Computed values

GaInSb2 (No. 156)
functional: LAK
remark: doubtful: it includes the strain energy of another functional's geometry
heat of formation: -0.25 eV per atom

GaInNAs (11-20) (No. 160), 7.4 Å thick film
functional: PET-MAD-S 1.6 (machine-learned potential)
surface energy γ: -0.06 J m⁻²

rhombohedral germanium telluride (11-20), 4.2 Å thick film
functional: GGA-PBE
calculated band gap: 0.53 eV
observed: bulk GeTe (distorted rock salt, R3m): band gap 0.6 eV

YCo2Au2As2 (Pm)
functional: AM05
remark: doubtful
max. atomic spin moment ms: 0.023 Bohr magnetons

In6Ga6TeS2Se9 (P31m)
functional: DFT-LDA
calculated band gap: 0.32 eV

Mg2Si (magnesium silicide) (No. 225), (110)-oriented surface, 4.5 Å thick film
functional: GGA-PBEsol
surface energy γ: 0.81 J m⁻²

Pt2SeTe3 (010) (No. 8), 6.0 Å thick film
functional: GGA-PBEsol
density of states within about 0.2 eV of the Fermi energy: 0.446 states/eV per atom

thortveitite-type cadmium pyroarsenate (110), 10.9 Å thick film
functional: GGA-PBEsol
surface energy γ: 0.45 J m⁻²

Co3CrO8 (No. 166), sheet, 2 layers thick
functional: DFT-LDA
net magnetization: 0.21 μB/atom

W3MoGe4Si4 (No. 107), Si-site In (InSi) (next to 5 Ge, 1 Mo and 4 W), 5% In substitution
functional: r²SCAN
density of states within about 0.4 eV of the Fermi energy: 0.164 states/eV per atom

TaSi2 (tantalum disilicide), (0001) film, ~9 Å thick, outermost Ta replaced by Mo
functional: r²SCAN
density of states within about 0.2 eV of the Fermi energy: 0.564 states/eV per atom

TiZrC2 (010) (No. 59), 6.8 Å thick film
functional: r²SCAN
E_vac − EF: 4.04 eV

Sn2CuPt (11-20) (No. 164), 4.1 Å thick film
functional: GGA-PBEsol
average distance from each atom to its closest neighbor: 2.628 angstrom
extent of the slab's atomic coordinates along the surface normal: 2.901 angstrom
smallest interatomic separation: 2.614 angstrom

Ta2HfC3 (No. 164), neutral Ta on the Hf site (TaHf), pure-element reservoirs, 48-atom supercell
functional: PET-OMat-S (machine-learned potential)
E_form: 0.90 eV

GeS, sheet
functional: GGA-PBEsol
electron affinity: 3.26 eV

cubic boron arsenide (110), 6.8 Å thick film
functional: GGA-PBE
calculated band gap: 0.43 eV
observed: BAs (cubic, F-43m): band gap 2.1 eV (single crystal, (110) face, approximate, interior of cleaved surface, p-type, possible tip-induced band bending, scanning tunnelling spectroscopy)

Ag2K4AsP (No. 38)
functional: PET-OMAD-S (machine-learned potential)
heat of formation: -0.35 eV per atom

Cu2Sb-type manganese aluminum germanide (100) (No. 129), 7.7 Å thick film
functional: GGA-PBEsol
surface energy γ: 1.68 J m⁻²

HInO2 (100) (No. 31), 5.0 Å thick film
functional: PW91
valence band maximum below the vacuum level: 5.92 eV

Ta5Zr2C7 (No. 2), neutral C vacancy (VC) (site 3 of 4), pure-element reservoirs, 28-atom supercell
functional: PET-OMat-S (machine-learned potential)
E_form: 0.53 eV

high-temperature tetragonal niobium oxyphosphate
functional: GGA-PBE
cell parameter a: 6.486 angstrom
unit cell dimension c: 4.216 angstrom

GeSiO4 (No. 65)
functional: PBE0@PBE
calculated band gap: 5.81 eV

Ga4NbHf (No. 47), Nb-site Ta (TaNb), on 1 of 6 sublattice sites
functional: PET-OMat-S (machine-learned potential)
substitutional energy: 0.41 eV

ZnSnO3 (C2/m)
functional: MACE-MPA-0 (machine-learned potential)
cell volume per atom: 12.8 A^3/atom